NbMo2Si6 [C222] | N12 | heat of formation -0.76 eV per atom
YCuGe [P63mc] | DFT-HSE06 (remark: without LO-TO splitting) | highest Γ-point phonon frequency 225 cm⁻¹
Cd2CuInSe4 [Cm] | DFT-r2SCAN | maximum zone-centre phonon frequency ω_max of the modelled cell 205.0 cm⁻¹
AgMn2AlO4 [I-42m] | PET-OMat-S (machine-learned potential) (remark: not the ground state) | average volume per atom 13.5 Å³/atom
Hf4PtAg [P4/mmm] | DFT-r2SCAN | lowest zone-center optical phonon frequency (negative if imaginary) 59.38 cm⁻¹
CoNiCu10 [C2/m] | DFT-HSE06 | computed E_gap 0.00 eV
2H-ScCuO2, -2% [1-100] uniaxial strain | SevenNet-0 (machine-learned potential) | strain energy E_s 2.293 meV/atom | uniaxial stress σ (positive in tension) -2.816 GPa
Cs2MgSnTe4 [I-42m] | DFT-PBEsol | orientationally averaged effective hole mass (harmonic average) 0.485 m₀ | polycrystalline shear modulus in the Voigt-Reuss-Hill approximation 9.02 GPa | Young's modulus (Voigt–Reuss–Hill average) 22.94 GPa | second-order elastic constant C11 29.23 GPa | second-order elastic constant C12 9.54 GPa
LaCuPt2Zn2 [Cccm] | DFT-PBEsol | compression modulus 141 GPa
CaAg2In [Fm-3m], at 6 GPa | DFT (LDA) (remark: without LO-TO splitting) | highest Γ-point phonon frequency 237 cm⁻¹
CaNi3ZnAl [P2/m] | DFT-HSE06 | lowest zone-center optical phonon frequency (negative if imaginary) 106.9 cm⁻¹
KMgCuSe2 [P2/c], at a pressure of 2 GPa | DFT-r2SCAN | longest Mg–neighbour distance in the first coordination sphere 2.577 Å | ΔV/V_0 -8.605 %
CdMgTe2 [P4/mmm] | DFT-PBEsol | lowest zone-center optical phonon frequency (negative if imaginary) 31.49 cm⁻¹
Ti2Ga [Immm] | PET-OMAD-S (machine-learned potential) | average volume per atom 15.7 Å³/atom [expt.: Ti2Ga (P63/mmc): volume 16.15 Å³/atom (diffraction)]
Ag2HgGeSSe3 [Cm], -0.5% (001) biaxial strain | DFT-r2SCAN | strain energy E_s 0.179 meV/atom | mean in-plane stress σ_∥ (positive = tensile) -0.222 GPa
Zr3MnO [Pm-3m], -3% uniaxial strain along [110], other dimensions held | DFT-r2SCAN | DOS near E_F (about ±0.2 eV) 0.703 states/eV per atom | spin polarization near the Fermi level -29.99 % | highest spin moment of any atom 4.038 μB | strain energy E_s 10.96 meV/atom | uniaxial stress σ (positive in tension) -6.773 GPa
MnAl5 [P-62m] | vdW-DF3-opt1 | lowest zone-center optical phonon frequency (negative if imaginary) 156.3 cm⁻¹
Sr4O2IBr3 [Cm] | DFT-r2SCAN | heat of formation -2.68 eV per atom
Ge5C3 [Cm], +2% equibiaxial strain in (001), other strain components zero | GFN1-xTB (tight binding) | DOS near E_F (about ±0.2 eV) 0.163 states/eV per atom | strain energy E_s 7.182 meV/atom | mean in-plane stress σ_∥ (positive = tensile) 3.500 GPa
ScHfSnN [P-6m2] | DFT (LDA) | computed E_gap 0.00 eV
Ca2CN2I2 [C2/m] | DFT-PBEsol (remark: without LO-TO splitting) | highest Γ-point phonon frequency 2062 cm⁻¹
Cd3Zn3S2Te4 [P3m1] | DFT-PBEsol (remark: without LO-TO splitting) | highest Γ-point phonon frequency 307 cm⁻¹
HfTiSi [I4/mmm] | DFT-r2SCAN (remark: doubtful) | direction-averaged ω_p 4.093 eV | ω_p ∥ c 3.890 eV
LaPt2Si [R-3m] | PET-OMAD-S (machine-learned potential) | heat of formation -1.02 eV per atom